Simulation summary

r2SCAN+rVV10 shifted to the HSE06 gap gives monoclinic Li₂SrCdCl₆ in C2/c, No. 15 a principal refractive index at 589 nm (axis close to the bc-plane normal) of 1.70, a refractive index at 589 nm for light polarized along b of 1.70 and a n(589 nm) at 5° from c of 1.72.
r2SCAN+rVV10 shifted to the HSE06 gap gives monoclinic BSeF in Pm, No. 6 a RI (λ = 589 nm, ⊥ ab plane) of 1.96, a refractive index for 589 nm light polarised parallel to the a-axis of 2.13 and a refractive index at 589 nm for light polarized along b of 2.38.
r2SCAN+rVV10 predicts that AgTe2S in Cm has a R(450 nm) of 61 %, a R(550 nm) of 59 %, a R(633 nm) of 56 % and a R(650 nm) of 55 %.
DFT (r2SCAN) predicts that tetragonal NdNi₂Sn₂ in P4/nmm, No. 129 has a V/N of 19.7 Å³/atom. In experiments on NdNi2Sn2 (I4/mmm), the volume is 19.69 Å³/atom (diffraction).
DFT (r2SCAN) predicts that cubic BaSrMg₄ in F4̄3m, No. 216 has a shear modulus of elasticity of 14.7 GPa, a Young's modulus of 36.9 GPa, a Poisson ratio (ν) of 0.25, a calculated density of 2.72 g/cc, a K of 24.8 GPa and an elastic anisotropy (universal index) of 0.18.
DFT (r2SCAN) predicts that WRu3 in I4/mmm has a shear modulus of elasticity of 175 GPa, a Young's modulus of 446 GPa, a Poisson ratio (ν) of 0.28, a calculated density of 14.3 g/cc, a K of 333 GPa and an elastic anisotropy (universal index) of 0.77.
DFT (r2SCAN) predicts that orthorhombic NaPd₃Si₂ in Imm2, No. 44 has a perceptual lightness L* of 75, an a* (CIELAB colour) of 3, a CIELAB b* (+ yellow, − blue) of 5 and a CIELAB chroma of 6.
DFT (r2SCAN) predicts that Na2Sc2TiSe6 in C2/m has a Ti–Se nearest-neighbor distance of 2.59 Å, a Sc–Se nearest-neighbor distance of 2.70 Å and a Na–Se nearest-neighbor distance of 2.96 Å.
r2SCAN+rVV10 gives monoclinic KPdI₆ in C2/m, No. 12 a D(EF) with spin-orbit interaction of 0.71 per eV per atom.
DFT (r2SCAN) predicts that Ti5Pt6Cu in Immm has a total magnetic moment per atom of 0.00 μB per atom.
DFT (r2SCAN) predicts that tetragonal Ti₅AlTe₂ in I4/mcm, No. 140 has an elastic constant C11 of 222 GPa, an elastic constant C12 of 102 GPa, an elastic constant C13 of 63.3 GPa, an elastic constant C33 of 209 GPa, an elastic constant C44 of 49.4 GPa and an elastic constant C66 of 71.1 GPa.
DFT (r2SCAN) gives tetragonal CaLa₂Mg in P4/mmm, No. 123 a perceptual lightness L* of 82, an a* (CIELAB colour) of 2, a CIELAB b* (+ yellow, − blue) of 6 and a CIELAB chroma of 6.
r2SCAN+rVV10 gives monoclinic K₃La₂ThS₆ in C2/m, No. 12 a maximum ρλ over the transport axes of 65.5 ×10⁻¹⁶ Ω m².
DFT (r2SCAN) predicts that monoclinic Sc₆As₂P₃S in C2/m, No. 12 (remark: metallic, and in good metals electrons carry most of the heat) has a Pugh's ratio B/G of 1.43, a longitudinal elastic wave velocity (vl) of 7.00 km/s, a shear wave velocity of 4.22 km/s, a vm of 4.66 km/s, a θD of 518 K and an amorphous limit of the lattice thermal conductivity of 1.2 W/m-K.
DFT (r2SCAN) predicts that orthorhombic SrNi₂Zn₂ in Fddd, No. 70 has an average Sr Bader charge of 1.37 e, an average Ni Bader charge of -0.51 e and an average Zn Bader charge of -0.17 e.
r2SCAN+rVV10 gives trigonal TlNpCl₆ in P3̄1c, No. 163 a V/N of 30.9 Å³/atom.
DFT (r2SCAN) gives BiFeSe in P21/c a heat of formation of -0.06 eV atom⁻¹.
DFT (r2SCAN) predicts that monoclinic Sc₆ZnP₂S₃ in C2/m, No. 12 has a perceptual lightness L* of 66, an a* (CIELAB colour) of 6, a CIELAB b* (+ yellow, − blue) of 6 and a CIELAB chroma of 8.
DFT (r2SCAN) predicts that monoclinic Ti₂Zn₂Al₇ in C2/m, No. 12 has a ratio of absorption cross-section to particle volume for a small sphere suspended in water at wavelengths of 400 to 700 nm of 12 μm²/μm³ and a ratio of absorption cross-section to particle volume for a small sphere suspended in water at wavelengths of 700 to 1350 nm of 4.0 μm²/μm³.
DFT (r2SCAN) gives Ta3Nb4Mo2 in C2/m a hyperbolic bandwidth of 0.00 eV and an average interband dielectric loss factor ε″ over the 800–2500 nm band of 30.
r2SCAN+rVV10 gives AuPS4 in P-1 a K of 8.9 GPa.
DFT (r2SCAN) gives monoclinic Rb₃NdAc₂O₆ in C2/m, No. 12 a Nd–O nearest-neighbor distance of 2.44 Å, an Ac–O nearest-neighbor distance of 2.54 Å and a Rb–O nearest-neighbor distance of 2.96 Å.
r2SCAN+rVV10 predicts that AuPSe in Pca21 has a P–Se nearest-neighbor distance of 2.29 Å and an Au–P nearest-neighbor distance of 2.37 Å.
r2SCAN + SOC gives rhombohedral NaAg₂InCl₆ in R3, No. 146 an energy separation of the spin-split valence bands of 9 meV, a linear spin-splitting coefficient for holes of 0.10 eV Å and a spin splitting of the conduction band of 0.00 meV.